Computed values

Within PET-OMAD-S (machine-learned potential), ordered In0.5Al0.5Sb [R3m] (on the lattice of GaAlSb2) is found to have a VRH shear modulus G of 21.89 GPa, an isotropic Young's modulus in the Voigt–Reuss–Hill (VRH) scheme of 59.31 GPa, a C11 of 102.5 GPa, a C12 of 52.35 GPa, a C13 of 47.90 GPa and a C33 of 112.3 GPa.
Within DFT (r2SCAN), ordered Zr0.25Ti0.75Si0.75Ge0.25 [Pm] (+2.4% biaxial strain in the (001) plane) is found to have a cell volume per atom of 16.3 Å^3/atom.
Within optB88-vdW, ordered W0.5Mo0.5Te2 [P-6m2] is found to have a calculated electronic band gap of 0.78 eV.
Within PBE+D3(BJ), Mn3VO8 [R-3m] (+2.25% uniaxial strain along [11-20], other dimensions held) (remark: doubtful: the average over energy may be far from the value at the Fermi level itself, and can even change the other way) is found to have a degree of spin polarisation around E_F of 44.69 %.
Within DFT-PBEsol, LuY [P-6m2] is found to have a mean density of states in a window of roughly ±0.2 eV centred on E_F of 1.769 states/eV per atom and a Fermi velocity averaged over the Fermi surface of 2.855 10⁵ m/s.
Within DFT-PBE, H2SnMoO6 [R-3] is found to have a directional harmonic mean hole mass ⟨1/m_h*⟩⁻¹ of 1.141 m_0.
Within rigid-ion Morse (force field), ZrGeSi2O8 [C2] is found to have a lowest optical phonon frequency at Γ (imaginary shown as negative) of 74.60 cm-1.
Within DFT-PBEsol, 2H-tungsten diselenide [P6_3/mmc] (+4.5% shear strain between [1-100] and [0001]) (remark: doubtful) is found to have an electron effective mass of 0.44 m_0.
Within DFT-PBE, Zn2CdS3 [R3] (+2% biaxial strain in the (0001) plane) is found to have a relative change in the (0001) interplanar spacing of -1.329 %.
Within DFT (LDA), In2GaYN4 [Pm] is found to have a directional harmonic mean hole mass ⟨1/m_h*⟩⁻¹ of 1.942 m_0.
As measured, MgSiN2 (Pna21) has a = 5.272, b = 6.473, c = 4.986 Å (300 K, time-of-flight neutron powder diffraction, on the paper's own axes) and a density of 3140 kg/m³ (ceramic, 300 K). Within DFT-PBEsol, orthorhombic magnesium silicon nitride is found to have a cell parameter a of 5.276 Å, a b of 6.472 Å, a lattice parameter c of 4.994 Å, a density of 3.132 g/cm3, an avg. NN distance r_NN of 1.827 Å and a shortest Mg–X distance (X any atom) of 2.070 Å.
An ultrathin sheet of germanium selenide (+3% biaxial strain in its plane) was studied in DFT-PBE, where its lowest optical phonon frequency at Γ (imaginary shown as negative) equals 73.08 cm-1.